the titanium tantalum oxide TiTaO<sub>4</sub> [Pmn2<sub>1</sub>, orthorhombic] (ε<sub>biax</sub> = +2% in the (100) plane) was studied in DFT (PBEsol), where its magnetic moment equals 0.00 μ_B/atom. TiSiO<sub>4</sub> (titanium orthosilicate) [Pmc2<sub>1</sub>, orthorhombic] was studied in DFT (PBEsol) (remark: doubtful), where its hole effective mass m<sub>h</sub>* harmonically averaged over directions equals 1.652 mₑ. Within DFT (PBEsol), the potassium iron selenide KFeSe<sub>2</sub> [C2/c, monoclinic] is found to have a largest on-site spin moment of 2.693 μ_B. In the lab, it shows an ordered moment of 3 μB (powder, for Fe, neutron diffraction). Within DFT (PBE), the indium aluminum nitride InAlN<sub>2</sub> [P3m1, trigonal] (uniaxial strain ε = +0.5% along [0001]) is found to have an E<sub>strain</sub> of 0.281 meV/atom and a uniaxial stress (tension positive) of 1.327 GPa. Within optB88-vdW, Ta3Nb2N5 [Amm2] (+1% biaxial strain in the (001) plane) is found to have a density of states within about 0.2 eV of the Fermi energy of 0.055 states/eV per atom. Within GFN1-xTB (tight binding), SiGe [P-3m1] (-1.2% biaxial strain in the (0001) plane) (remark: without LO-TO splitting) is found to have a highest Γ-point phonon frequency of 447 cm-1. When Si0.5Ge0.5 (diamond-type random alloy, Fd-3m) is measured, the highest zone-centre phonon is 490 cm⁻¹ (film, 300 K, Raman scattering). 3C-carborundum [F-43m, cubic] (ε<sub>biax</sub> = +3% in the (111) plane) was studied in GLLB-SC, where its hole effective mass m<sub>h</sub>* harmonically averaged over directions equals 0.513 mₑ. Experiment gives unstrained SiC (3C, F-43m) a hole mass of 0.45 m_e. Within DFT (r2SCAN), the hafnium tungsten carbide HfWC<sub>2</sub> [Pmm2, orthorhombic] is found to have a D<sub>calc</sub> of 13.78 g/cm3, a nearest-neighbor distance averaged over all atoms of 2.220 angstrom, an a-axis length of 2.859 angstrom, a length of lattice vector b of 3.058 angstrom, a length of lattice vector c of 5.327 angstrom and a mean bond length between the Hf site and its 6 nearest neighbours of 2.338 angstrom. tetragonal BaTiO3 [P4mm] (-1% uniaxial strain along [100]) was studied in GLLB-SC, where its computed min. direct gap equals 4.208 eV. Experiment gives unstrained BaTiO3 (tetragonal, P4mm) a smallest direct gap of 3.05 eV (single crystal, 298 K, from k^2 extrapolation, optical absorption edge). Within DFT (PBEsol), W2Ta2Ge3Si5 [Pm] is found to have an atomic volume of 14.4 Å³/atom. the cadmium tin sulfide CdSnS<sub>2</sub> [P-6m2, hexagonal] was studied in rVV10, where its enthalpy of formation equals -0.41 eV atom⁻¹. Within DFT (PBE), the sodium scandium zirconium oxide NaScZr<sub>2</sub>O<sub>6</sub> [I-42m, tetragonal] is found to have a D<sub>calc</sub> of 4.481 g/cm3, a nearest-neighbor distance averaged over all atoms of 2.164 angstrom, an a-axis length of 5.566 angstrom, a length of lattice vector c of 8.288 angstrom and a mean bond length between the Zr site and its 6 nearest neighbours of 2.095 angstrom. LuScSi2O7 [C2] was studied in DFT (PBEsol), where its enthalpy of formation equals -3.27 eV atom⁻¹. Within DFT (PBE), Sb<sub>4</sub>GaVO<sub>10</sub> [Cm, monoclinic] (ε<sub>biax</sub> = -0.8% in the (001) plane) (remark: doubtful) is found to have a CBM effective mass of 3.37 mₑ. Pb<sub>2</sub>MgS<sub>2</sub>Se [Immm, orthorhombic] (ε<sub>biax</sub> = -1.2% in the (001) plane) was studied in DFT (PBE), where its a-axis length equals 4.021 angstrom, its length of lattice vector b equals 5.818 angstrom, its length of lattice vector c equals 12.61 angstrom, its D<sub>calc</sub> equals 6.551 g/cm3, its nearest-neighbor distance averaged over all atoms equals 2.804 angstrom and its smallest first-neighbour distance of magnesium equals 2.679 angstrom. wurtzite gallium mononitride [P6<sub>3</sub>mc, hexagonal] (ε<sub>biax</sub> = +0.5% in the (0001) plane) was studied in PET-OMAD-S (machine-learned potential), where its E<sub>strain</sub> equals 0.743 meV/atom and its average in-plane stress (σ<sub>xx</sub> + σ<sub>yy</sub>)/2 (tensile > 0) equals 2.065 GPa.